Calculated properties

Task: estimate the GGA-PBE result for hexagonal Ni3Ta3BP2 in P-62m.
Answer: V/N 12 Å³/atom

Q: What does r2SCAN+rVV10 give for Cs2NbOF5 in I4mm?
A: The V/N is 21 Å³/atom.

Q: What does r²SCAN give for BaMnAs2 in Amm2?
A: The V/N is 26 Å³/atom.

Task: estimate the r²SCAN result for tetragonal CaCoGe3 (calcium cobalt germanide) in I4mm.
Answer: V/N 18 Å³/atom

Q: What does r²SCAN give for rhombohedral ScWN3 (scandium tungsten nitride) in R3c?
A: The V/N is 12 Å³/atom.

Q: What does r²SCAN give for tetragonal LiPO2F2 in P42mc?
A: The V/N is 13 Å³/atom.

Q: What does r²SCAN give for RbMgAlF6 in Imma?
A: The V/N is 14 Å³/atom.

Q: What does r²SCAN give for tetragonal Ba6MnHg2Ge (barium manganese mercury germanide) in P4/nmm?
A: The V/N is 43 Å³/atom.

Task: estimate the r²SCAN result for IrOF in Pmn21.
Answer: V/N 12 Å³/atom

Q: What does r2SCAN+U give for monoclinic Nd2FeAlO6 (neodymium iron aluminum oxide) in P21/c?
A: The V/N is 11 Å³/atom.

Q: What does GGA-PBE give for tetragonal Pd3Pt2In6 intermetallic in P4/mmm?
A: The V/N is 19 Å³/atom.

Q: What does GGA-PBE give for trigonal Eu2NF2 in P-3m1?
A: The V/N is 16 Å³/atom.

Q: What does r²SCAN give for monoclinic Ag2NiF6 (silver nickel fluoride) in P21/c?
A: The V/N is 13 Å³/atom.

Task: estimate the GGA-PBE result for trigonal Au7P10I in P-31m.
Answer: V/N 21 Å³/atom
In the lab, it shows a volume of 20.44 Å³/atom (diffraction).

Q: What does r²SCAN give for orthorhombic NaLiMg3Sn2 intermetallic in Ima2?
A: The V/N is 24 Å³/atom.

Q: What does r²SCAN give for cubic FeCo2Zn intermetallic in Fm-3m?
A: The V/N is 11 Å³/atom.

Task: estimate the r2SCAN+rVV10 result for cubic RbI3 (rubidium iodide) in Pa-3.
Answer: V/N 45 Å³/atom

Task: estimate the GGA-PBE result for Pb6Ge4Te5S5 in R3m.
Answer: V/N 28 Å³/atom

Q: What does r²SCAN give for InUNS2 in P4/nmm?
A: The V/N is 19 Å³/atom.

Q: What does r2SCAN+rVV10 give for Eu2IF3 in P-3m1?
A: The V/N is 19 Å³/atom.

Task: estimate the r2SCAN+U result for KFeVO4 in Cc.
Answer: V/N 17 Å³/atom

Q: What does GGA-PBE give for Gd2Pt11 in P6/mmm?
A: The V/N is 18 Å³/atom.

Task: estimate the GGA-PBE result for monoclinic NpOsPt intermetallic in Cm.
Answer: V/N 18 Å³/atom

Task: estimate the GGA-PBE result for Ce2IrIn8 in P4/mmm.
Answer: V/N 25 Å³/atom
Measurements on Ce2IrIn8 (P4/mmm) find a volume of 24.19 Å³/atom (298 K, diffraction).